crystal, symmetry, system, method, result, experiment
Ca3ZnO4, Pm, -, DFT-r2SCAN, avg. NN distance at the Ca site (4 neighbors) 2.287 angstrom, -
CoAs2, P21/c, +1% uniaxial strain along [010], DFT-PBEsol, strain energy 1.525 meV/atom; longitudinal stress in uniaxial tension (+) or compression (−) 3.229 GPa, -
LiLaO2, R-3m, -, DFT-HSE06, volume 17.7 A^3/atom, -
TiP-type ZrAs, -, -, rSCAN, volume 20.4 A^3/atom, volume 20.16 Å³/atom (diffraction)